When a neutral Si antisite on the Ti site (Si_Ti) in titanium hafnium silicide TiHf2Si6 (C222, no. 21) (36-atom supercell, referenced to the pure elements) is calculated with PBEsol, the formation energy is 3.4 eV. When the titanium oxide TiO2 (P3_121, no. 152) is calculated with PBE+U, the volume per atom is 18 Å3/atom. When TiO2 (P42/mnm) is measured, the volume is 10.41 Å³/atom (diffraction). When the neutral vacancy (Va_Te) in trigonal Te (calculated in a cell of 27 atoms) is calculated with PBE+D3(BJ), the mean outward relaxation of the nearest neighbours around the defect is -0.211 Å and the maximum displacement of a host atom from its unrelaxed position is 0.222 Å. We ran PBEsol on a (010) film of PdNiGeSi (about 12 Å thick (on the ordered crystal's own axes)) and found that its WF is 4.8 eV. We ran PBEsol on a N dopant on a S site (N_S) in hexagonal ZnS (site fraction 1/18) and found that its calculated widest gap in the density of states around E_F is 2.033 eV and its calculated HOMO-LUMO energy gap ΔE_HL is 0.000 eV. In experiments on undoped ZnS (2H, P63mc), the band gap is 3.91 eV (2 K, gap at Gamma). We ran PBE on the (110) surface of MoNiSi (F-43m) (9.9 Å film) and found that its surface formation energy is 1.7 J m⁻². When a neutral vacant N site (Va_N) (site 6 of 8) in ordered Ga0.25Al0.75N (Cm, no. 8) (calculated in a cell of 32 atoms) is calculated with r2SCAN, the total magnetization of the cell is 0.996 μ_B and the largest single-site spin moment (m_max) is 0.152 μ_B. When a neutral Tl vacancy in rock-salt TlBr (Fm-3m) (32-atom cell, Br-rich) is calculated with PBE (remark: doubtful), the formation energy is 0.1 eV. We ran LDA on Ti2CN (R-3m, no. 166) and found that its D(E) averaged from about 0.2 eV below to about 0.2 eV above E_F is 0.323 states/eV per atom. We ran MACE-MPA-0+D3(BJ) (machine-learned potential) on In2Ga2Te2SeS (Cm, no. 8) and found that its bulk modulus B_0 is 27 GPa. When the (110) surface of L10 FePt (P4/mmm) (5.7 Å film) is calculated with PBE (remark: doubtful: it includes the strain energy of another functional's geometry), the surface formation energy is 2.3 J m⁻². When ZrSiO (P4/nmm) is calculated with LAK, the D(E) averaged from about 0.4 eV below to about 0.4 eV above E_F is 0.173 states/eV per atom.